{"formula": "ordered CdTe₀.₇₅Se₀.₂₅", "sg": "P4̄3m, No. 215", "case": "with the lattice vectors of Hg₄Te₃Se", "xc": "r2SCAN meta-GGA", "mh* (harmonic average over directions) [mₑ]": 0.204}
{"formula": "BaSnS₂", "sg": "P2₁/c, No. 14", "xc": "r2SCAN meta-GGA", "E_f [eV per atom]": -1.53}
{"formula": "Cs₂SiF₆", "sg": "Fm3̄m, No. 225", "case": "ε_[111] = -1%, uniaxial", "xc": "DFT-LDA", "volume per atom [Å³/atom]": 17.7, "experiment": "unstrained Cs2SiF6 (Fm-3m): volume = 19.52 Å³/atom (diffraction)"}
{"formula": "LiLa₄CoO₈", "sg": "Cmmm, No. 65", "xc": "PBE+U", "E_f [eV per atom]": -3.25}
{"formula": "PbCuSe₂", "sg": "P4/mmm, No. 123", "xc": "PW91", "density of states within about 0.2 eV of the Fermi energy [states/eV per atom]": 0.599, "mean magnitude of the group velocity on the Fermi surface [10⁵ m/s]": 5.121}
{"formula": "ordered Sn₀.₂₅Si₀.₇₅", "sg": "Cmcm, No. 63", "case": "with the lattice vectors of GeSi₃", "xc": "PET-OMat-S (machine-learned potential)", "B0 [GPa]": 114}
{"formula": "ordered Si₀.₅Ge₀.₅", "sg": "Cm, No. 8", "case": "(010) in-plane biaxial strain of -2%", "xc": "PET-MAD-S 1.6 (machine-learned potential)", "volume per atom [Å³/atom]": 20.8}
{"formula": "Na₂MnFeF₇", "sg": "Imma, No. 74", "xc": "PBE+U", "volume per atom [Å³/atom]": 14.0}
{"formula": "Eu₃FeO", "sg": "Pm3̄m, No. 221", "case": "-3% (110) biaxial strain, out-of-plane dimension fixed", "xc": "DFT (PBE)", "remark": "doubtful", "density of states within about 0.2 eV of the Fermi energy [states/eV per atom]": 2.244, "spin polarization around the Fermi energy [%]": 37.65}
{"formula": "As₄P₃Cl₃", "sg": "Pc, No. 7", "case": "(001) in-plane biaxial strain of +1.5%", "xc": "HSE06@PBE", "calculated band gap [eV]": 1.22}
{"formula": "Co₂PdPtCu₄", "sg": "P4mm, No. 99", "case": "(001) in-plane biaxial strain of +0.75%", "xc": "EAM (force field)", "strain energy per atom [meV per atom]": 0.429, "average in-plane stress (tensile positive) [GPa]": 0.727}
{"formula": "MgMn₄S₆", "sg": "R3̄, No. 148", "xc": "r2SCAN meta-GGA", "volume per atom [Å³/atom]": 17.6}
{"formula": "MoSTe", "sg": "R3m", "xc": "optB88-vdW", "volume per atom [Å³/atom]": 22.1}
{"formula": "Ba₂BiNbO₆", "sg": "P4/mmm, No. 123", "xc": "MACE-MPA-0 (machine-learned potential)", "elastic stiffness constant C44 [GPa]": 30.89, "Poisson's ratio (Hill)": 0.297, "polycrystalline P-wave velocity [km s⁻¹]": 5.021, "isotropic aggregate VS [km s⁻¹]": 2.697, "Debye characteristic temperature from elastic data [K]": 353.1}
{"formula": "Zn2SnGeO6", "sg": "R3", "case": "+1.5% biaxial strain in the (0001) plane", "xc": "HSE06@PBE", "calculated lowest direct band-gap energy E_dir [eV]": 3.627}
{"formula": "K₂AuCl₃", "sg": "P3̄m1, No. 164", "xc": "DFT (PBEsol)", "volume per atom [Å³/atom]": 26.1}
{"formula": "ordered Hg₀.₅Zn₀.₅Se", "sg": "P3m1, No. 156", "case": "(101̄0) in-plane biaxial strain of -1.6%", "xc": "HSE06 hybrid DFT", "calculated band gap [eV]": 0.78}
{"formula": "FeCoMnNi", "sg": "Pmmm, No. 47", "case": "+2% strain along [100], no Poisson relaxation", "xc": "DFT (PBEsol)", "net spin moment [μB/atom]": 1.09, "experiment": "unstrained FeCoMnNi (fcc, Fm-3m): saturation moment per atom = 0.19 μB (as-cast, not at 0 K)"}
{"formula": "ordered ZnS₀.₅Se₀.₅", "sg": "P4̄m2, No. 115", "case": "(110) in-plane biaxial strain of -1.5%", "xc": "DFT (PBE)", "volume per atom [Å³/atom]": 21.6}
{"formula": "NbMoN₂", "sg": "P6₃/mmc, No. 194", "case": "ε_[0001] = +1.6%, uniaxial", "xc": "DFT (PBE)", "density of states within about 0.2 eV of the Fermi energy [states/eV per atom]": 0.349, "strain energy per atom [meV per atom]": 4.976, "σ (uniaxial, tension positive) [GPa]": 9.700}
{"formula": "ordered Sc₀.₈Ga₀.₂N", "sg": "I4/mmm, No. 139", "xc": "PET-OMAD-S (machine-learned potential)", "GH [GPa]": 153.9, "E_Hill [GPa]": 365.2, "elastic stiffness constant C11 [GPa]": 402.4, "elastic stiffness constant C12 [GPa]": 60.44, "elastic stiffness constant C13 [GPa]": 111.5, "elastic stiffness constant C33 [GPa]": 377.7}
{"formula": "B₂NAs", "sg": "P4̄m2, No. 115", "case": "+1% (110) biaxial strain, out-of-plane dimension fixed", "xc": "GFN1-xTB (tight binding)", "remark": "without LO-TO splitting", "highest Γ-point phonon frequency [cm-1]": 835}
{"formula": "SbNbC₂", "case": "two-dimensional structure", "xc": "HSEsol", "calculated lowest direct band-gap energy E_dir [eV]": 2.245}
{"formula": "CuAlCr₄S₈", "sg": "F4̄3m, No. 216", "case": "at 12 GPa", "xc": "PET-OMat-S (machine-learned potential)", "volume per atom [Å³/atom]": 15.8}
{"formula": "BaVO₂S", "sg": "Pmm2, No. 25", "xc": "DFT (PBE)", "volume per atom [Å³/atom]": 17.8}
{"formula": "TaW₂", "sg": "I4/mmm, No. 139", "xc": "PET-OMAD-S (machine-learned potential)", "volume per atom [Å³/atom]": 16.3}
{"formula": "Sn₂GeSiO₈", "sg": "Cmmm, No. 65", "case": "(001) in-plane biaxial strain of +1.5%", "xc": "DFT (PBE)", "unit cell dimension a [Å]": 6.522, "unit-cell edge length b [Å]": 6.666, "unit cell dimension c [Å]": 6.015, "ρ_calc [g/cm³]": 5.919, "⟨dNN⟩ [Å]": 1.895, "d_min(Sn–first shell) [Å]": 2.043}
{"formula": "PdTe₂", "case": "two-dimensional structure", "xc": "r2SCAN meta-GGA", "remark": "doubtful", "me* [mₑ]": 1.17}
{"formula": "LaGaGe", "sg": "P6̄m2, No. 187", "xc": "DFT (PBE)", "E_f [eV per atom]": -0.74}
{"formula": "TiOHCl", "sg": "Pmm2, No. 25", "case": "(001) in-plane biaxial strain of +1.6%", "xc": "MACE-MPA-0 (machine-learned potential)", "strain energy per atom [meV per atom]": 2.339, "average in-plane stress (tensile positive) [GPa]": 1.735}
{"formula": "cubic Laves phase HfNi₂", "xc": "DFT (PBEsol)", "E_f [eV per atom]": -0.50}
{"formula": "ZrAgZnC₂", "sg": "I4̄m2, No. 119", "case": "(001) in-plane biaxial strain of -2.4%", "xc": "DFT (PBE)", "volume per atom [Å³/atom]": 18.6}